Simulation summary

1. monoclinic Tl2Te3 (dithallium tritelluride) in C2/c, No. 15: GGA-PBEsol volume 32 Å³ per atom [experiment: Tl2Te3 (Cc): volume = 32.91 Å³/atom (diffraction)]
2. Cd3Zn2Se2Te3 in Imm2: Stillinger-Weber (force field) (remark: without LO-TO splitting) top optical phonon 305 cm⁻¹
3. L12 Fe3Ge: BLYP density of states within about 0.4 eV of the Fermi level 0.925 states/eV per atom, largest spin moment on one atom 2.184 μB [experiment: ordered moment = 2.2 μB (for Fe, by magnetisation measurements)]
4. tetragonal As6Ga7Sb in I-4m2, No. 119, neutral As monovacancy (VAs) (site 3 of 3), 28 atoms per supercell, pure elements as reference: r²SCAN defect formation energy 3.3 eV
5. orthorhombic SSeZr in Pmn21, No. 31, 2D sheet, 1 monolayer: LDA hole mass (harmonic mean over directions) 0.178 m_e
6. orthorhombic lanthanum rhodium phosphide LaRh2P2 in Cmme, No. 67, Hf-on-La substitution (HfLa), 1/6 substitution: HISS density of states within about 0.4 eV of the Fermi level 0.244 states/eV per atom
7. tetragonal lanthanum gold antimonide La2AuSb4 in P-4m2, No. 115: vdW-DF-C09 (remark: doubtful: it includes the strain energy of another functional's geometry) energy of formation -0.8 eV per atom
8. rhombohedral Br2H6SSe in R3m, No. 160: HSE06+BSE binding energy of the lowest direct exciton 0.758 eV, energy of the lowest bright exciton 4.857 eV, refractive index at 589 nm with excitons 2.232
9. MgGaAs in C2: LDA (remark: doubtful: it includes the strain energy of another functional's geometry) energy of formation -0.3 eV per atom
10. rhombohedral HNaSeZn in R-3m, No. 166, neutral antisite Na on the Zn sublattice (NaZn), periodic cell with 32 atoms: r²SCAN (remark: doubtful: the result may have an error that comes from the set-up or the analysis) mean outward shift of the defect site's first shell of neighbours 0.602 Å
11. HfRh2Al5 in I4/mmm, (100) surface, 10.1 Å film: r2SCAN+SOC density of states within about 0.2 eV of the Fermi level 0.532 states/eV per atom
12. tetragonal ordered Ta0.2Nb0.8Mo in P4/mmm, No. 123: SevenNet-l3i5 (machine-learned potential) lowest optical phonon at the zone centre (negative if imaginary) 44.43 cm⁻¹
13. monoclinic tantalum molybdenum silicide TaMo2Si6 in C2/m, No. 12: r²SCAN lattice constant a 12.09 Å, lattice constant b 4.565 Å, lattice constant c 4.572 Å, density 7.259 g/cm³, mean distance to the nearest neighbour 2.621 Å, β of the conventional cell 101.0 °
14. cubic rubidium potassium mercury telluride RbKHgTe in F-43m, No. 216, Sr-on-K substitution (SrK), 1/8 substitution: r²SCAN (remark: doubtful: the moment doesn't fit the electron count, so bands are partly filled on this k-mesh) net spin moment of the cell 0.710 μB, largest spin moment on one atom 0.032 μB
15. Al3P2As in Pm: HSE calculated widest gap near the Fermi level 1.980 eV, calculated gap between filled and empty levels 1.980 eV
16. tetragonal zirconium titanium tantalum germanide ZrTi2TaGe2 in P4mm, No. 99: SCAN density of states within about 0.4 eV of the Fermi level 0.679 states/eV per atom